DFT results

PbSi3C2Ge2 (P3m1, No. 156), at 2 GPa; GFN1-xTB (tight binding); volume per atom: 17.0 Å^3/atom
Ni4InBi (P-6m2), at 8 GPa; rSCAN; volume per atom: 13.6 Å^3/atom
NbWSi (P-62m), on the lattice of NbMnSi; PBEsol; average nearest-neighbor distance: 2.445 Å; mean W-site bond distance (CN = 12): 2.672 Å
Mg2GeSiO6 (R3, No. 146); PBEsol; unit cell dimension a: 4.860 Å; lattice parameter c: 13.65 Å; ρ: 4.378 g/cm³; average nearest-neighbor distance: 1.853 Å
Sn4AlInO2 (P-6m2, No. 187); r2SCAN; volume per atom: 22.7 Å^3/atom
AlGaBN3 (P3m1, No. 156), at 3 GPa; r2SCAN; hole effective mass (harmonic mean over directions): 0.572 mₑ
Bi3Sn2Ag3Au7 (P3m1, No. 156), at 3 GPa; LDA (VWN); DOS near EF (about ±0.4 eV): 0.350 states/eV per atom
AlY2ScO6 (R3, No. 146); WC (remark: doubtful); electron band mass: 1.71 mₑ
Ti7NiSi8 (Pm), +1.2% biaxial strain in the (001) plane; SevenNet-l3i5 (machine-learned potential); total energy per atom referenced to zero strain: 3.199 meV/atom; average in-plane stress (σxx + σyy)/2 (tensile > 0): 2.869 GPa
C (R-3); non-SCC DFTB (tight binding); volume per atom: 5.8 Å^3/atom; vs measured: C (Fd-3m): volume = 5.67 Å³/atom (303 K, diffraction)
Ni3Pt4Fe3Mn2 (Amm2, No. 38), +3% uniaxial strain along [001]; PBE; calculated band gap: 0.00 eV
ScYAl2O6 (P-3m1); PBEsol; calculated band gap: 3.87 eV
InGaO3 (R-3), -0.8% biaxial strain in the (0001) plane; MACE-MPA-0 (machine-learned potential); total energy per atom referenced to zero strain: 1.622 meV/atom; average in-plane stress (σxx + σyy)/2 (tensile > 0): -2.836 GPa
GaCe3 (Pm-3m, No. 221), on the lattice of Ce3Al; PBE; DOS near EF (about ±0.2 eV): 2.874 states/eV per atom; Fermi-surface average of vF: 1.488 10⁵ m/s; spin polarization near the Fermi level: 22.41 %; largest on-site spin moment: 0.394 Bohr magnetons
MoTi3ZrN5 (R3m, No. 160); RPBE; DOS near EF (about ±0.2 eV): 0.390 states/eV per atom
AlYB2N4 (Pm, No. 6); LDA (remark: doubtful: it includes the strain energy of another functional's geometry); formation enthalpy: -1.18 eV per atom
Mn2RbO3 (R-3m, No. 166); PBE+U; formation enthalpy: -1.81 eV per atom
Co4GePt (P-6m2, No. 187), on the lattice of Co4GeSi; optB86b-vdW; DOS near EF (about ±0.2 eV): 1.189 states/eV per atom; spin polarization near the Fermi level: -46.22 %; largest on-site spin moment: 1.400 Bohr magnetons
Ga3V3N8 (P-6); r2SCAN; formation enthalpy: -0.63 eV per atom
cubic perovskite cesium calcium tribromide (Pm-3m, No. 221); CHGNet 0.3.0 (machine-learned potential); B0: 18 GPa
WVN (P4/nmm, No. 129); PBEsol; formation enthalpy: -0.48 eV per atom
Nb2FeAlBa4O12 (Amm2, No. 38), +4.5% uniaxial strain along [010]; r2SCAN; largest on-site spin moment: 4.076 Bohr magnetons
InBPAs (R3m, No. 160); BLYP (remark: doubtful: the gap is so narrow that the bands may be crossed or inverted); calculated band gap: 0.13 eV
Ga3AlP3Sb (Pmm2), on the lattice of Ga3AlAs3Sb; rSCAN; calculated minimum direct band gap: 0.766 eV
GaInSeTe (C2, No. 5); PBE; unit cell dimension a: 10.71 Å; cell length b: 8.462 Å; lattice parameter c: 6.772 Å; ρ: 5.353 g/cm³; average nearest-neighbor distance: 2.723 Å; angle between the a and c axes of the conventional cell: 127.8 °
MnCo (R-3m, No. 166); MEAM (force field); volume per atom: 11.5 Å^3/atom
ordered W0.25Mo0.75O3 (Pm, No. 6), -2.4% biaxial strain in the (001) plane; r²SCAN+rVV10; volume per atom: 12.2 Å^3/atom
Ga3AlN3P (P3m1); LDA; formation enthalpy: -0.72 eV per atom
Ag6GaSn (Pmm2); PBEsol; volume per atom: 17.3 Å^3/atom
In2Sc2YN5 (Imm2, No. 44); LDA; formation enthalpy: -1.26 eV per atom
YSi2TaO8 (I-4m2, No. 119), -1% uniaxial strain along [100]; SevenNet-l3i5 (machine-learned potential); volume per atom: 11.2 Å^3/atom
HfGeSi2O8 (P1, No. 1); PBE; formation enthalpy: -2.49 eV per atom